First-principles data

IrTiHf₂O₈ [C2/m, monoclinic], (001)-plane biaxial strain: -3%; PBEsol; volume: 11 Å^3/atom
post-perovskite MgGeO3 [Cmcm], at 8 GPa; r2SCAN; calculated energy band gap: 4.0 eV [measured: MgGeO3 (Pbca) at ambient pressure: optical gap = 5.68 eV (polycrystal, 295 K, diffuse reflectance)]